DFT results

## bismuth zinc oxyborate (Bi2ZnB2O7) (space group No. 32)
DFT-HSE06 results
calculated band gap: 3.73 eV
measured: Bi2ZnB2O7 (phase not stated): band gap 3.03 eV

## Zr5Sn3 (space group P63/mcm)
r²SCAN+rVV10 results
calculated band gap: 0.00 eV
measured: band gap 0 eV (a metal, no gap)

## La3SiBr3 (space group No. 214)
DFT-r2SCAN results
calculated band gap: 0.00 eV

## AgCdInS3 (space group Cc)
DFT-HSE06 results
calculated band gap: 1.67 eV

## SrGeTeO6 (space group No. 149)
DFT-HSE06 results
calculated band gap: 5.25 eV

## ZnCdGe2As4 (space group No. 82)
DFT-HSE06 results
calculated band gap: 0.71 eV

## Sr3WN4 (space group P-421c)
DFT-HSE06 results
calculated band gap: 3.22 eV

## CuBa2Ge2O7 (space group No. 113)
DFT-HSE06 results
calculated band gap: 3.92 eV

## TiCa6O8 (space group No. 225)
DFT-HSE06 results
calculated band gap: 5.20 eV

## SnAg2BaS4 (space group No. 23)
an optimally tuned hybrid with spin-orbit coupling results
calculated band gap: 1.82 eV
measured: band gap 1.77 eV (powder, UV-Vis-NIR diffuse reflectance)

## Ca7Mo4O19 (space group C2/m)
DFT-r2SCAN results
calculated band gap: 2.34 eV

## Al2BaSe4 (space group No. 66)
DFT-HSE06 results
calculated band gap: 4.04 eV

## Be2ZnS3 (space group No. 36)
DFT-HSE06 results
calculated band gap: 4.75 eV

## MgInCrS4 (space group Imma)
DFT-r2SCAN results
calculated band gap: 1.69 eV

## Mg24Zn7CrTe32 (space group P-42m)
DFT-HSE06 results
calculated band gap: 1.65 eV

## SnMg32C15 (space group No. 229)
DFT-HSE06 results
calculated band gap: 0.81 eV